DFT results

At the DFT (r2SCAN) level, a slab model of the (001) surface of In2Cd (≈8-Å-thick layer, film plane {111} in the underlying cubic frame) shows a calculated band-gap energy of 0.00 eV.
According to DFT (PBEsol), TiSiO4 in P2 has a calculated band-gap energy of 3.84 eV.
At the MS2 level, the (110) surface plane of ordered PbS0.5Se0.5 in P4/mmm (6.0 Å thick) shows a calculated band-gap energy of 1.68 eV. In the lab, bulk PbS0.5Se0.5 (alloy, Fm-3m) shows a band gap of 0.33 eV (300 K).
At the DFT (LDA) level, the (100) surface plane of NiCoHfSi2 in I-4m2 (7.5 Å thick) shows a calculated band-gap energy of 0.00 eV.